At the r2SCAN+rVV10 level, ScSe2S (Cmcm) shows a ρ_calc of 4.86 g cm⁻³, a decomposition energy ΔE_d (compound minus competing phases) of 95 meV per atom, a cohesive energy of 4.41 eV per atom and an electronic density of states at the Fermi level N(E_F) of 0.14 per eV per atom.
At the optB86b-vdW level, La4Sn2Br3 (P-3m1) shows a sliding energy barrier of 2.58 meV/Å² and an interlayer sliding barrier (at the harder gap if there are two) of 2.58 meV/Å².
According to r²SCAN, Ge5Te6 (C2) has a bulk modulus of 22 GPa.
According to r²SCAN, Fe7GaAl4 (P4/mmm) has a calculated energy gap of 0.0 eV.
At the the study of a defect (r2SCAN, against HSE06's band edges, with one trapped carrier's self-interaction removed) level, a fluorine interstitial defect in BaSrO2 (R-3m) shows a defect formation energy for a midgap Fermi level, minimized over the allowed atomic chemical potentials of 1.53 eV and an energy to form the interstitial from its elemental reservoir at a mid-gap Fermi level of -2.54 eV.
At the r²SCAN level, the (2 0 -1) Hf3TiN surface (C2/m) shows a WF of 4.2 eV.
According to r²SCAN, Co2Sn3Se3 (R-3) has an atomic volume of 21 Å^3/atom.
At the r2SCAN+rVV10 level, CdZn2S3 (Cmc2_1) shows a shear modulus μ of 27 GPa and an E-modulus of 72 GPa.
At the r²SCAN level, a (1 1 0) slab of Ba5(BO3)3(CN) (C222_1) shows a γ_surf of 0.7 J/m^2.
According to the study of doping limits (r2SCAN, against HSE06's band edges), Sc2ZrO5 (Pnma) has an n-type doping limit below the conduction band minimum of 1.65 eV and a p-type pinning level E_pin − E_VBM of 2.22 eV.
At the the study of a defect (r2SCAN, against HSE06's band edges, with one trapped carrier's self-interaction removed) level, a substitutional carbon impurity at the phosphorus site in wurtzite-derived Mg2PN3 shows a defect formation energy for a midgap Fermi level, minimized over the allowed atomic chemical potentials of 2.69 eV.
At the r²SCAN level, Gd2NBr3 (P-1) shows an atomic volume of 27 Å^3/atom. Experimentally, Gd2NBr3 (P-1) has a volume of 26.43 Å³/atom (diffraction).
According to r2SCAN+rVV10, LaCrOS2 (Pnma) has a magnetic moment per atom of 0.6 Bohr magnetons per atom.
At the r2SCAN+rVV10 level, the (1 0 3) Ag2CdSiTe4 surface (I-42m) shows a γ_surf of 0.4 J/m^2.
According to r2SCAN with independent particles and HSE06's gap, where absorption reaches 1 per μm, BaSb2O6 (P-31m) (gap: HSE06, wavelength: 589, thickness: 500) (remark: by direct transitions alone, 0.50 eV above the indirect gap) has a photon energy at which the absorption coefficient reaches 1 μm⁻¹ of 5.43 eV.
At the r2SCANh level, Ag12Al12TeSe12S11 (P1) shows a calculated electronic band gap E_g with SOC included of 2.51 eV, a ρ_calc of 4.55 g cm⁻³ and a decomposition energy ΔE_d (compound minus competing phases) of 11 meV per atom.
According to PBEsol, manganese dissolved at low concentration in marcasite-type RuN2 has a solution energy of Mn referenced to its chemical potential at saturation of 0.06 eV.
At the HSE06 level, ramsdellite TiO2 (Pnma) shows a calculated energy gap of 4.2 eV. Measurements on TiO2 (phase not stated) find a band gap of 3.2 eV.
At the HSE06 level, Na2MgGeO4 (Pc) shows a magnetic moment per atom of 0.0 Bohr magnetons per atom.
According to PBEsol, the (3 2 1) Ta3Rh surface (Pm-3n) has a γ_surf of 3.1 J/m^2.
According to r²SCAN, a carbon interstitial defect in Ir2Ge5 (C2/c) (remark: with the framework broken) has a C binding energy (one added atom) of -2.82 eV.
At the r²SCAN level, the (1 0 0) Ag4CdSi2S7 surface (Cc) shows a γ_surf of 0.4 J/m^2.
At the RPBE level, NdNiGa4 (Cmcm) (remark: −0.30 eV on another face) shows an energy of hydrogen adsorption with the revised Perdew–Burke–Ernzerhof (RPBE) functional of -0.09 eV.
At the band alignment (HSE06, as a correction to r2SCAN+rVV10) level, the (10-14) NaTbSe2 surface (R-3m) (remark: about 1.8 eV more on a face of like energy; 4f levels left out) shows a ΔE_c relative to GaAs (HSE06, most stable surface) of 0.94 eV.